First-principles data

[PBEsol] rock-salt strontium selenide (Fm-3m), +1.5% uniaxial strain parallel to [001]: calculated smallest direct gap = 2.625 eV [experimental value: unstrained SrSe (NaCl type, Fm-3m): smallest direct gap 4.47 eV (single crystal, 2 K, direct gap at X point)]
[PBEsol] InB3N4 (P-43m): bulk modulus = 277 GPa
[GW (G₀W₀@PBE)] 3C-SiC (F-43m): calculated smallest direct gap = 5.634 eV [experimental value: smallest direct gap 6.0 eV (3C, 298 K)]
[PBEsol] NiIr3 (P4/mmm): lowest optical phonon at the zone centre (negative if imaginary) = 108.7 cm⁻¹, resistivity from phonons at 300 K (in the basal plane) = 7.231 μΩ cm, resistivity from phonons at 300 K (along c) = 8.664 μΩ cm, electron-phonon coupling constant λ = 0.340, electrons' mean free path at 300 K = 7.044 nm
[PET-OMAD-S (machine-learned potential)] B2 MgSc (Pm-3m): shear modulus (Hill average) = 23.13 GPa, Young's modulus (Hill average) = 59.61 GPa, elastic constant C11 = 56.01 GPa, elastic constant C12 = 42.52 GPa, elastic constant C44 = 49.28 GPa, Poisson's ratio (Hill average) = 0.289
[rSCAN] ordered RbO3I0.5Br0.5 (R3m) (remark: doubtful: it includes the strain energy of another functional's geometry): energy of mixing from RbO3Br and RbO3I in the R3m structure = 9.669 meV/atom
[LDA] quicklime, at p = 16 GPa: mean electron mass = 0.49 electron masses [experimental value: CaO (phase not stated) at ambient pressure: electron mass 0.68 m_e (700 to 800 K, polaron, Hall mobility)]
[LDA] rock-salt rubidium iodide: volume = 45.1 Å³ per atom [experimental value: volume 49.21 Å³/atom (diffraction)]